Simulation summary

Task: estimate the DFT-PBEsol result for dhcp Pd (No. 194).
Answer: atomic volume 15 Å^3/atom
Measurements on Pd (Fm-3m) find a volume of 14.71 Å³/atom (diffraction).

Q: What does HSE06+D3 give for trigonal In4Ga2Te3Se3 (No. 156) (at a pressure of 2 GPa)?
A: The relative volume variation is -7.497 %.